breyite (CaSiO3): theory against experiment

Density. Calculations give 3.04 g/cm³ with HSE06, 3.08 g/cm³ with r2SCAN and 3.12 g/cm³ with r²SCAN+rVV10. Measurements give 2.909 g/cm³ (wollastonite, at STP), 2.92 g/cm³ (wollastonite (triclinic), 293 K), 2.915 g/cm³ (wollastonite, triclinic) and 2.899 g/cm³ (pseudowollastonite (triclinic), 298 K).

Formation energy. Calculations give -3.311 eV/atom with r²SCAN+rVV10, -3.047 eV/atom with SevenNet-0 (machine-learned potential), -3.3 eV/atom with r²SCAN+D3(BJ)-ATM, -3.094 eV/atom with SevenNet-l3i5+D3(BJ) (machine-learned potential), -3.11 eV/atom with TM, -3.262 eV/atom with r2SCAN, -3.05 eV/atom with SOGGA, -3.117 eV/atom with HSE06, -3.172 eV/atom with MACE-MPA-0 (machine-learned potential), -3.107 eV/atom with PBEsol and -3.3 eV/atom with the RPA on formation and cohesion (on r²SCAN's orbitals). Experiment gives -1635 kJ/mol, or -3.389 eV/atom (formation enthalpy, triclinic) and -1630 kJ/mol, or -3.379 eV/atom (formation enthalpy, wollastonite, 298 K, derived from reaction equilibria, phase equilibrium experiments).

Volume. Calculations give 12.35 Å³/atom with r²SCAN+rVV10, 12.53 Å³/atom with r2SCAN and 12.68 Å³/atom with HSE06. In the lab it is 13.26 Å³/atom (diffraction).